Within HSE06 hybrid DFT, a two-dimensional (2D) nanosheet of rhombohedral GeSb<sub>2</sub>Te<sub>4</sub> (R3m) (1 layer) (remark: doubtful) is found to have an electron affinity of 4.78 eV.
Within HSEsol, orthorhombic Al<sub>5</sub>PAs<sub>3</sub>Sb(010) (Imm2) (6.1 Å film) (remark: doubtful: the cell's symmetry or starting geometry may have kept it from a lower structure) is found to have an electron affinity of 4.97 eV.
Within r2SCAN meta-GGA, trigonal PtK<sub>2</sub>C<sub>2</sub>(11-20) (P-3m1) (7.8 Å film) is found to have an electron affinity of 2.17 eV.
Within r2SCAN+D4, rhombohedral ordered Mg<sub>0.75</sub>Zn<sub>0.25</sub>O(11-20) (R-3m) (6.0 Å film) is found to have an electron affinity of 3.08 eV.
rhombohedral YNaAsBr(11-20) (R3m) (4.1 Å film) was studied in r2SCAN+rVV10, where its electron affinity equals 2.57 eV.
cubic GeO<sub>2</sub>(001) (Pa-3) (7.1 Å film) was studied in DFT (PBE), where its electron affinity equals 6.37 eV.
Within DFT (PBEsol), the (001) surface of InAs (Pa-3) (11.1 Å film) is found to have an electron affinity of 4.41 eV. As measured, InAs (cubic, F-43m) has an electron affinity of 4.9 eV.
Within HSE06 hybrid DFT, a two-dimensional (2D) nanosheet of monoclinic BiSb<sub>3</sub>Se<sub>2</sub>Te<sub>4</sub> (Cm) (1 layer) is found to have an electron affinity of 4.22 eV.
Within DFT (PBEsol), orthorhombic InSc<sub>2</sub>N<sub>3</sub>(001) (Immm) (9.6 Å film) is found to have an electron affinity of 3.10 eV.
tetragonal NaBH<sub>4</sub>(001) (P4<sub>2</sub>/nmc) (5.8 Å film) was studied in DFT-LDA, where its electron affinity equals 0.75 eV.
trigonal ordered GaP<sub>0.5</sub>As<sub>0.5</sub>(11-20) (P3m1) (7.8 Å film) was studied in revPBE, where its electron affinity equals 3.69 eV.
Within PBE0@PBE, a two-dimensional (2D) nanosheet of GaS is found to have an electron affinity of 3.10 eV.
A two-dimensional (2D) nanosheet of alpha-SnSe (Pnma) (3 layers) was studied in DFT-LDA, where its electron affinity equals 3.93 eV. In the lab, SnSe (orthorhombic (GeS-type, Pnma)) shows an electron affinity of 4.03 eV ((100) face, photoemission plus optical absorption).
A sheet of alpha-PtO2 (P-3m1) (3 layers) was studied in PBE+D3(BJ), where its electron affinity equals 5.51 eV.
The (100) surface of Cu3In2AlO6 (C2/m) (10.1 Å film) was studied in RPBE, where its electron affinity equals 4.30 eV.
The (11-20) surface of CsKPtCl3Br3 (R3m) (11.2 Å film) was studied in r2SCAN+D3(BJ)-ATM, where its electron affinity equals 5.03 eV.